Simulation summary

With r2SCAN with independent particles and HSE06's gap, at long wavelengths, we obtain for SbTeI (antimony telluroiodide) (space group C2/m, #12) an IPA birefringence Δn(0) in the static limit of 0.528 and a static refractive index in the independent-particle approximation of 3.48. With r2SCAN, we obtain for a (102)-oriented surface of Mo7Tc intermetallic (space group P4/mmm, #123) a γ_surf of 3.08 J m⁻². Calculations on NiBe2 (space group Fddd) with r2SCAN yield a heat of formation of -0.33 eV per atom. With r2SCAN0, we obtain for BaO9Si4 (space group P-6c2, #188) a heat of formation of -3.17 eV per atom. Calculations on K2BeF4 (potassium tetrafluoroberyllate) (space group Pnma, #62) with r2SCAN with the gap of HSE06, with independent particles yield a n_max at 1310 nm of 1.39. Calculations on CuBC4N4 (copper(I) tetracyanoborate) (space group P-43m, #215) with r2SCAN yield an elastic shear modulus of 7 GPa and a Young's modulus E of 21 GPa. Calculations on Fe5Co6Ga (space group Immm) with r2SCAN+DMFT at 600 K with a fixed double counting, paramagnetic, with an assumed rate for phonons yield a DMFT-calculated specific electrical resistance at 600 K of 126 μΩ·cm and a paramagnetic DMFT Seebeck coefficient at 600 K of -10 uV/K. Calculations on Er4O4S3 (space group Amm2) with r2SCAN+rVV10 yield an average volume per atom of 16.1 A^3/atom. Calculations on a (100)-oriented surface of LiInTe2 (lithium indium telluride) (space group I-42d, #122) with r2SCAN+rVV10 (remark: perhaps lowered by a distortion) yield a γ_surf of 0.52 J m⁻². Calculations on CaTa2O6 (calcium metatantalate) (space group Pnma, #62) with r2SCAN yield a heat of formation of -3.29 eV per atom. With r2SCAN, we obtain for the antifluorite magnesium stannide(211) surface (space group Fm-3m, #225) a γ_surf of 0.78 J m⁻². With r2SCAN+rVV10, we obtain for the copper titanium telluride Cu2TiTe3 (space group C2/m, #12) (wavelength: 2500, thickness: 10) a fraction of incident solar radiation absorbed by a flat surface of 58 %, a daylight transmittance at a film thickness of 10 nm of 31 %, a width of the spectral range with hyperbolic behavior of 0.00 eV and a 2500 nm reflectivity contrast between light polarizations of 6 points. Calculations on the lanthanum copper selenide LaCuSe2 (space group P2_1/c, #14) with r2SCAN yield a net magnetization of 0.00 μ_B/atom. With PBEsol with the coupling to phonons, we obtain for Cl2La2Se (space group R-3m, #166) an electronic specific heat coefficient γ of 7.03 mJ/(mol K²). Calculations on the zinc vanadium nitride Zn2VN3 (space group Cmc2_1, #36) with r2SCAN yield an average volume per atom of 11.5 A^3/atom. With r2SCAN, we obtain for beta-zinc tetraborate an elastic shear modulus of 136 GPa and a Young's modulus E of 343 GPa. With HSE06, on the structure from r2SCAN, of the electrons alone, at long wavelengths, we obtain for NiV2Te2O10 (space group P-1) a refractive index anisotropy (Δn) of 0.277 and an index of refraction (n) of 2.295. As measured, Na2PdC2 (P-3m1) has a smallest direct gap of 2.09 eV (powder, diffuse reflectance). Calculations on Na2PdC2 (space group P-3m1) with HSE06 yield a theoretical VBM–CBM gap of 1.46 eV. With r2SCAN, we obtain for the barium hafnium oxide Ba4HfO6 (space group R-3c, #167) a crystal density of 6.80 g/cm3, a formation energy ΔEcp relative to the most competing phases of 58 meV per atom and a crystal binding energy relative to isolated atoms of 5.99 eV per atom. With G0W0 from r2SCAN, we obtain for Pd5B3 (space group I4/mcm) an inelastic lifetime τ of 2 eV electrons in the G0W0 approximation of 6.9 fs, an electron λ_inel (2 eV, G₀W₀) of 3.2 nm, an electron λ_inel (5 eV, G₀W₀) of 0.8 nm, a hot-hole lifetime at 2 eV (G0W0) of 6.7 fs and a hot-hole inelastic mean free path λh at 2 eV from one-shot GW of 1.0 nm. Calculations on the bismuth titanium oxide Bi2TiO5 (space group Cmc2_1, #36) with HSEsol yield a theoretical minimum direct energy gap of 3.87 eV, a theoretical SOC-corrected band gap of 3.61 eV, a crystal density of 7.50 g/cm3 and a formation energy ΔEcp relative to the most competing phases of 20 meV per atom. Calculations on boron oxide-I with HSE06 yield a maximum directional lattice thermal conductivity κ_lat at T = 300 K (BTE with HSE06 force constants) of 8.69 W/(m·K). Calculations on the lithium calcium antimonide LiCa3Sb (space group Cmcm, #63) with r2SCAN yield a median-to-maximum ratio of the plasma frequencies along the three principal axes of 0.99, a fraction of incident solar radiation absorbed by a flat surface of 51 %, a daylight transmittance at a film thickness of 200 nm of 0.00 %, a negative of the ratio of the real to the imaginary part of the permittivity at 555 nm of 0.22, a reflectance at 555 nm of 39 % and a 555 nm reflectivity contrast between light polarizations of 26 points. In experiments on Cu3V2O8 (P-1), the density is 4.5 g/cm³ (mcbirneyite, calculated from X-ray cell). Calculations on Cu3V2O8 (copper(II) orthovanadate) (space group P-1, #2) with PBE0 yield a theoretical minimum direct energy gap of 4.26 eV, a crystal density of 4.24 g/cm3 and a formation energy ΔEcp relative to the most competing phases of 6 meV per atom.